First-principles data

[r2SCAN] Ca2GaVO6 (calcium gallium vanadium oxide) (space group #225): highest spin moment of any atom = 0.000 μB
[PET-OMat-S (machine-learned potential)] monoclinic tungsten diphosphide, +4.5% shear deformation between [010] and [001]: strain-induced change in total energy = 7.441 meV per atom, shear stress σs = 3.601 GPa
[r2SCAN] WHfS4 (tungsten hafnium sulfide), two-dimensional structure: average DOS within approximately ±0.2 eV of the Fermi level = 0.469 states/eV per atom
[r2SCAN] Y2ScInN4 (space group P2/m), -2.4% biaxial strain in the (001) plane: calculated VBM–CBM gap = 1.09 eV
[r2SCAN] CdGa2S4 (space group Fd-3m), +2.4% uniaxial strain along [001], other dimensions held (remark: doubtful): hole effective mass (harmonic mean over directions) = 0.717 mₑ [observed: unstrained CdGa2S4 (I-4): hole mass 0.59 m_e (single crystal, 10 K, analysis of measured exciton spectra)]
[r2SCAN+D3(BJ)] In3Ga2AlP6 (indium gallium aluminum phosphide) (space group #8): V/N = 22.6 A^3/atom
[SevenNet-0 (machine-learned potential)] LaBiFe2O6 (space group R3): V/N = 12.7 A^3/atom
[PBE+D3(BJ)] GaB5N4P2 (space group #38), at 1.5 gigapascals: V/N = 11.5 A^3/atom